Simulation summary

1. Sn₂Ba₃O₇ in Cmmm, no. 65, -2.4% biaxial strain in the (100) plane: r2SCAN energy relative to the unstrained cell 9.283 meV/atom, mean in-plane stress, positive in tension -3.917 GPa
2. Be2Zn3SSe4 in I-4m2: optPBE-vdW bulk modulus 65 GPa
3. α-As2Te3 in C2/m, +3% uniaxial strain along [001]: rev-vdW-DF2 volume 29 Å³/atom; vs lab value: unstrained As2Te3 (C2/m): volume 28.35 Å³/atom (300 K, diffraction)
4. RuCo₂IrSi₄ in Pmmm, no. 47, at 10 GPa: r2SCAN volume 11 Å³/atom
5. LaAuO2 in Pnnm, +1.5% biaxial strain in the (010) plane, other dimensions held: HSE06 (remark: doubtful) hole mass (harmonic mean over directions) 0.732 m_e
6. Ti5Co4Pt in P4/mmm: PBEsol density 8.482 g/cm³, mean distance to the nearest neighbour 2.550 Å, lattice constant a 2.879 Å, lattice constant c 15.83 Å, mean distance from the Pt site to its 14 nearest neighbours 2.897 Å
7. AuSc₂Si₃ in P-6m2, no. 187: PBEsol density 6.166 g/cm³, mean distance to the nearest neighbour 2.571 Å, lattice constant a 4.177 Å, lattice constant c 6.614 Å, mean distance from the Si site to its first shell of neighbours 2.777 Å
8. NaSnH in P21/m: PBEsol shear modulus (Hill average) 12.44 GPa, Young's modulus (Hill average) 31.04 GPa, Poisson's ratio (Hill average) 0.248, longitudinal speed of sound in a polycrystal 3.131 km/s, transverse speed of sound in a polycrystal 1.813 km/s, elastic Debye temperature 217.6 K
9. CoFeSc₄ in P4/mmm, no. 123: WC (remark: doubtful: it includes the strain energy of another functional's geometry) energy of formation -0.2 eV/atom
10. Co₃FeHf₂ in P6₃/mmc, no. 194: r2SCAN volume 14 Å³/atom
11. AlCuCo in F-43m, no. 216: LDA (remark: doubtful: it includes the strain energy of another functional's geometry) energy of formation 0.2 eV/atom
12. ordered ZnGa₀.₅In₀.₅ in Pmma, no. 51: HISS calculated band gap 0.0 eV
13. In₂Ni₂Eu in C2/m, no. 12: HSE06 longitudinal speed of sound in a polycrystal 3.483 km/s, transverse speed of sound in a polycrystal 1.796 km/s, elastic Debye temperature 217.2 K
14. VCs₂F₂I₄ in I4/mmm, no. 139: PBEsol (remark: doubtful) hole mass (harmonic mean over directions) 4.517 m_e
15. SnAsS₃ in C2/m, no. 12: rev-vdW-DF2 energy of formation -0.3 eV/atom
16. Zn₂AuYGe in I4mm, no. 107: r2SCAN energy of formation -0.6 eV/atom
17. VNi in P4/mmm, -0.5% uniaxial strain along [001]: TM density of states within about 0.2 eV of the Fermi level 0.934 states/eV per atom, mean Fermi velocity 3.622 10⁵ m/s, energy relative to the unstrained cell 0.351 meV/atom, uniaxial stress, positive in tension -1.767 GPa
18. MnB₄ in Pnnm, no. 58, +2.25% uniaxial strain along [100]: r2SCAN reflectance at 589 nm 39.29 %, refractive index at 589 nm 3.819, refractive index at 193 nm 2.078, extinction coefficient at 193 nm 1.933
19. HfZrMoTiO8 in P222, +1.6% uniaxial strain along [010]: vdW-DF-cx net moment 0.2 μB/atom
20. KPuCO5 in P63/mmc: r2SCAN (remark: doubtful; without LO-TO splitting) top optical phonon 1481 cm-1
21. Mn2Ag5Ga in Pbam: PET-OMat-S (machine-learned potential) (remark: not the ground state) energy of formation 0.1 eV/atom
22. C₈H₄As₂ in P2₁/c, no. 14, at 4 GPa: DSH calculated smallest direct gap 1.684 eV
23. ordered Ba₁.₅Sr₀.₅NiPO₆ in P-4m2, no. 115: PBEsol+DMFT largest lasting moment of a d shell in the paramagnet 2.850 μB, largest instantaneous moment of a d shell 2.874 μB
24. Cu₂Rh₅ in Immm, no. 71, on the lattice of Co5Cu2: PBEsol density of states within about 0.2 eV of the Fermi level 0.940 states/eV per atom
25. AgCo2AlTe4 in I-42m: r2SCAN+rVV10 (remark: not the ground state; doubtful) volume 26 Å³/atom
26. ordered Mg₀.₂₅Cd₀.₅Zn₀.₂₅Te in P-42m, no. 111: PBEsol (remark: without LO-TO splitting) top optical phonon 254 cm-1
27. ordered Sr₂AsCl₀.₅Br₀.₅ in P1, no. 1: r2SCAN calculated band gap 1.7 eV
28. γ-AlTi: EAM (force field) lowest optical phonon at the zone centre (negative if imaginary) 161.1 cm⁻¹
29. Mo₂VPd₂Se₁₀ in P-3m1, no. 164: rVV10 net moment 0.1 μB/atom
30. V₃Mg₂O₈ in C2/m, no. 12: HSE06 volume 10 Å³/atom
31. SnWS2Se2 in P-3m1: rev-vdW-DF2 volume 22 Å³/atom
32. AlB2-type PuB₂ in P6/mmm, no. 191, +1% uniaxial strain along [0001]: PET-OMat-S (machine-learned potential) (remark: not the ground state) energy relative to the unstrained cell 0.827 meV/atom, uniaxial stress, positive in tension 2.201 GPa